DFT results

When SrHfO3 (Pnma) is measured, the formation enthalpy is -1784 kJ/mol (298 K, Kubaschewski's thermochemical tables). cubic SrHfO3 in Pm-3m was studied in r2SCAN, where its energy of formation equals -3.6 eV/atom.
Within HSE06, TlY3N2 in P63/mmc is found to have a volume of 19 Å³/atom.
Within r2SCAN+rVV10, the (103) surface of tetragonal BaZnBiAs (barium zinc bismuth arsenide) in I4/mmm is found to have a surface energy of 0.6 J/m2.
Within HSE06, Ca4Al6O12S in I-43m is found to have a calculated least direct gap of 4.95 eV.
Within r2SCAN+rVV10, orthorhombic RuIn$_{31}$P$_{32}$ (ruthenium indium phosphide) in Cmm2 is found to have an energy of formation of -0.3 eV/atom.
Within r2SCAN+rVV10, the (0001) surface of NiIrCl6 in P-31c is found to have a surface energy of 0.1 J/m2.
Within HSE06, K3Cu3As2 in R-3m is found to have a calculated band gap of 2.0 eV.
monoclinic Ca$_2$TiRuO$_6$ (calcium titanium ruthenium oxide) in P2$_1$/c was studied in r2SCAN, where its net moment equals 0.2 μB/atom.
As measured, RbBiSiS4 (P21/c) has a volume of 26.63 Å³/atom (153 K, diffraction). Within r2SCAN, monoclinic RbBiSiS$_4$ in P2$_1$/c is found to have a volume of 27 Å³/atom.
Within the study of a defect (r2SCAN, against HSE06's band edges), substitutional cobalt on the scandium site in triclinic Sc$_4$Hf$_3$O$_{12}$ (scandium hafnium oxide) in P$\bar{1}$ is found to have a defect's formation energy in mid-gap, under the growth that favours it of 0.46 eV.
Cu3Mg2SbO6 in R-3c was studied in a hybrid's calculation of manganese's light (HSE06 ΔSCF on r2SCAN+U's structure, scaled to measurement), where its energy of Mn²⁺'s emission equals 1.57 eV.
The (100) surface of monoclinic SnIrS (tin iridium sulfide) in P2$_1$/c was studied in r2SCAN, where its surface energy equals 1.1 J/m2.
Measurements on YVO3 (Pnma) find an optical gap of 1.6 eV (at a low temperature, by spectroscopic ellipsometry, on a single crystal). YVO3 in Pnma was studied in r2SCANh, where its calculated least direct gap equals 1.71 eV, its density equals 5.58 g/cm³ and its energy above competing phases equals -51 meV/atom.
When Sb8Te9 (R-3m) is measured, the volume is 31.85 Å³/atom (293 K, diffraction). Within r2SCAN+D4, rhombohedral Sb$_8$Te$_9$ in R$\bar{3}$m is found to have a volume of 33 Å³/atom.
Within r2SCAN, monoclinic intermetallic Ba$_4$Ag$_3$In(101) in Pm is found to have a surface energy of 0.4 J/m2.
In3AlO6 in Ia-3 was studied in HSE06, where its volume equals 12 Å³/atom.
As measured, Cd2ZnSe3 (alloy, P63mc) has a band gap of 1.99 eV (295 K, photoluminescence). monoclinic Cd$_2$ZnSe$_3$ (cadmium zinc selenide) in Cc was studied in HSE06, where its calculated least direct gap equals 1.75 eV.
hexagonal intermetallic ErIrSn(10$\bar{1}$1) in P$\bar{6}$2m was studied in r2SCAN, where its surface energy equals 1.4 J/m2.
Cs8Sm8TiGe7Se32 in P1 was studied in HSEsol (remark: 4f moments left out), where its net moment equals 0.0 μB/atom.
Within r2SCAN with independent particles and HSE06's gap, at long wavelengths, n = 2 Ruddlesden–Popper Sr$_3$Ti$_2$O$_7$ (gap: HSE06, wavelength: 589, thickness: 500) is found to have a long-wave refractive index by independent particles of 2.11 and a long-wave birefringence by independent particles of 0.026.
rhombohedral MnZr(BO$_3$)$_2$ in R$\bar{3}$ was studied in r2SCAN+U, where its lowest optical vibration at Γ equals 163 cm⁻¹.
Within HSE06, Zn3Al2Se6 in R3 is found to have a calculated band gap of 2.9 eV.
Within r2SCAN+rVV10, orthorhombic intermetallic CsTl$_4$Bi$_2$ in Cmmm is found to have a net moment of 0.0 μB/atom.
Within r2SCAN, orthorhombic Cs$_3$OCl(101) in Pnma is found to have a semilocal electron affinity of -0.20 eV and a semilocal ionisation energy of 2.03 eV.